DFT (r2SCAN) run on LiNbO3-type zinc metagermanate finished: D_calc = 6.52 g/cm³, energy above the convex hull of competing phases = 81 meV atom⁻¹, cohesion energy = 4.47 eV/atom
r2SCAN+U run on Cu2SnO4 in No. 141 finished: D_calc = 6.23 g/cm³, energy above the convex hull of competing phases = 144 meV atom⁻¹
DFT (r2SCAN) run on monoclinic hafnium(IV) oxide finished: volume = 12 Å³ per atom [measured: volume 11.53 Å³/atom (diffraction)]
hybrid DFT (HSE06) run on strontium difluoride in No. 38 finished: theoretical band gap = 9.3 eV
hybrid DFT (HSE06) run on La6NiAl4SiO18 in No. 139 finished: total magnetic moment per atom = 0.0 μB per atom
r2SCAN+rVV10 run on Ni2ZrS4 in No. 65 finished: D_calc = 4.64 g/cm³, energy above the convex hull of competing phases = 116 meV atom⁻¹, cohesion energy = 4.96 eV/atom
r2SCAN+U run on CrTc2O2F7 in No. 15 finished: formation energy from the elements = -2.5 eV/atom
r2SCAN+U run on Mg5Ni2O8 in No. 71 finished: largest local moment = 1.70 Bohr magnetons, saturation magnetisation μ_0M_s = 0.00 T, E(lowest non-FM order) − E(FM) = -4 meV per magnetic atom
an optimally tuned hybrid with spin-orbit coupling run on baria in No. 131 finished: theoretical band gap = 3.4 eV [measured: BaO (phase not stated): band gap 3.98 eV (2 K, direct, at X)]
DFT (r2SCAN) run on In2Ge in P-3 finished: volume = 25 Å³ per atom
DFT (r2SCAN) run on L12 ScAl3 in Pm-3m finished: D_calc = 3.06 g/cm³, energy above the convex hull of competing phases = -83 meV atom⁻¹, cohesion energy = 4.18 eV/atom, density of states at the Fermi level = 0.30 per eV per atom [measured: density 3.032 g/cm³ (X-ray density)]
DFT (r2SCAN) run on Ba3CS in No. 2 finished: volume = 40 Å³ per atom
DFT (r2SCAN) run on Mn4Ir3Al in I-4m2, (116) surface finished: γ_surf = 2.1 J m-2
DFT (r2SCAN) run on NaMoRe2O6 in P-1 finished: volume = 12 Å³ per atom
r2SCAN+rVV10 run on LiCd2GaTe4 in No. 121 finished: D_calc = 5.26 g/cm³, energy above the convex hull of competing phases = 2 meV atom⁻¹, cohesion energy = 2.78 eV/atom
DFT (r2SCAN) run on Ca2ZrO3 in P21/m finished: theoretical smallest direct gap = 0.38 eV